Computed values

| Formula | Symmetry | System | Functional | Remark | Result | measured |
|---|---|---|---|---|---|---|
| HfSn$_{2}$SiO$_{8}$ | #44 | - | PBEsol | - | bulk modulus 214 GPa | - |
| MnPt | P4/mmm | - | r²SCAN | - | lattice constant a 2.840 Å; lattice constant c 3.661 Å; density 14.06 g/cm³; mean distance to the nearest neighbour 2.717 Å | a = 2.726, c = 3.712 Å (diffraction) |
| Cu$_{7}$Te | #225 | - | HSE12 | - | density of states within about 0.2 eV of the Fermi level 0.299 states/eV per atom | - |
| Ca$_{2}$NaKCl$_{2}$Br$_{4}$ | #38 | - | LDA | - | calculated band gap 4.09 eV | - |
| Cu3PtNi2 | P3m1 | - | PBEsol | - | net moment 0.14 μB/atom | - |
| ZnMgCa$_{4}$O$_{6}$ | #12 | - | r²SCAN | - | calculated band gap 4.30 eV | - |
| hcp Mg | P63/mmc | - | PBEsol | - | resistivity from phonons at 300 K (in the basal plane) 3.986 μΩ cm; resistivity from phonons at 300 K (along c) 3.538 μΩ cm; electron-phonon coupling constant λ 0.242; electrons' mean free path at 300 K 25.86 nm | resistivity = 4.5 μΩ cm (hcp, in the basal plane, 293 K), resistivity = 3.94 μΩ cm (single crystal, along c, 300 K), electron–phonon coupling constant = 0.35 (recommended thermodynamic lambda) |
| Al$_{9}$WNbZr | #42 | - | PBEsol | - | elastic Debye temperature 578.2 K | - |
| InB3P4 | P-4m2 | - | PBEsol | - | bulk modulus 130 GPa | - |
| SnTiS$_{3}$Se | #6 | at 4 GPa | HSE06+D3(BJ) | - | calculated band gap 0.00 eV | - |
| rubidium dichloroiodate (RbICl$_{2}$) | #194 | - | HSE06 | - | mean electron mass 0.97 m_e | - |
| strontium hexafluoroplumbate(IV) (SrPbF$_{6}$) | #148 | - | PBEsol | doubtful: the cells may differ in a second way, such as a distortion that only some of them made, so their differences needn't come from the stated change | static permittivity 5.3 | - |
| Pt$_{4}$VTa$_{3}$ | #139 | - | r2SCAN+SOC | - | calculated band gap 0.00 eV | - |
| Mg2SiGeSe6 | R3 | - | PET-OMAD-S (machine-learned potential) | - | elastic constant C44 23.44 GPa; Poisson's ratio (Hill average) 0.298; longitudinal speed of sound in a polycrystal 4.554 km/s; transverse speed of sound in a polycrystal 2.443 km/s; elastic Debye temperature 292.0 K | - |
| GaIn$_{3}$Au$_{4}$Hf$_{4}$ | #215 | - | MACE-MPA-0 (machine-learned potential) | - | transverse speed of sound in a polycrystal 1.790 km/s; elastic Debye temperature 212.6 K | - |
| SnCdNa$_{2}$Se$_{2}$S$_{2}$ | #5 | - | MACE-MPA-0 (machine-learned potential) | - | energy of formation -0.78 eV/atom | - |